Computed values

| Compound | Space group | System | Functional | Remark | Result | experiment |
|---|---|---|---|---|---|---|
| monoclinic Hf5O2Zr | C2 | - | GGA-PBEsol | - | density of electronic states g(E) within roughly 0.2 eV on either side of the Fermi level 0.332 states/eV per atom | - |
| Pb2FeTaO6 | P4/mmm | -1.2% biaxial strain in the (110) plane | HSE06 hybrid DFT | not the ground state | largest on-site spin moment 4.257 μ_B | unstrained Pb2FeTaO6 (alloy, R3m): ordered moment 3.08 μB (for Fe, 10 K, neutron powder diffraction) |
| Rh4Cu2In2BC | I4/mmm | +4.5% shear strain between [110] and [001] | HSE06 hybrid DFT | - | density of electronic states g(E) within roughly 0.2 eV on either side of the Fermi level 0.183 states/eV per atom; elastic strain energy 2.656 meV per atom; τ_shear 1.453 GPa | - |
| trigonal sodium hexafluorohafnate(IV) (Na2HfF6) | P-31m | - | MS-B86bl | - | electron band mass 0.59 m₀ | - |
| TaTiSi4 | P2/c | - | OFR2 | - | density of electronic states g(E) within roughly 0.4 eV on either side of the Fermi level 0.289 states/eV per atom | - |
| orthorhombic Al2Ni8P | Immm | +1.2% uniaxial strain along [100] | r2SCAN meta-GGA | - | longest P–X distance (X = first-shell neighbor) 2.390 Å; mean transverse strain ε_trans -0.289 % | - |
| CaCo3CuB | P6/mmm | - | PET-OMat-S (machine-learned potential) | - | average volume per atom 12.7 Å^3/atom | - |
| tetragonal Ag2MgSe4Zr | I-4 | - | HSE12s | - | average volume per atom 27.8 Å^3/atom | - |